[SevenNet-l3i5 (machine-learned potential)] La2ScAlO6 (P4/mbm, #127): ΔH_f = -3.38 eV per atom
[GGA-PBE] TaNb2C3 (P-6m2, #187), +2.4% biaxial strain parallel to (0001), zero out-of-plane strain: D(E) averaged from about 0.4 eV below to about 0.4 eV above E_F = 0.444 states/eV per atom
[GGA-PBEsol] L11 PtCu, under an applied pressure of 3 GPa: calculated bandgap energy = 0.00 eV
[r2SCAN+rVV10] CdSnS2 (R3m, #160), uniaxial ε_[1-100] = +1.5%, ε_⊥ = 0: directionally averaged hole effective mass (harmonic mean) = 0.531 m_0, energy relative to the unstrained structure = 0.702 meV atom⁻¹, uniaxial stress (tension positive) = 0.746 GPa
[LDA] R8 elemental silicon (remark: doubtful): Debye temperature (elastic) = 612.9 K; vs expt.: Si (diamond type, Fd-3m): Debye temperature 625 K
[LDA] half-Heusler TaFeSb: calculated direct band gap = 1.475 eV
[GGA-PBE] TiSn2S6, sheet, +0.75% biaxial strain in its plane: directionally averaged hole effective mass (harmonic mean) = 0.339 m_0, energy relative to the unstrained structure = 1.008 meV atom⁻¹, mean normal membrane stress (tension positive) = 0.620 N/m
[LDA] wurtzite indium monoarsenide (remark: without LO-TO splitting): highest Γ-point phonon frequency = 224 cm⁻¹; vs expt.: InAs (P63mc): highest zone-centre phonon 217.2 cm⁻¹ (nanostructure, 78 K, Raman scattering)